Benchmark for Yb2Te4SO14 (P-1)

Volume. Calculations give 14.17 Å³/atom with r²SCAN. In the lab it is 13.84 Å³/atom (100 K, diffraction).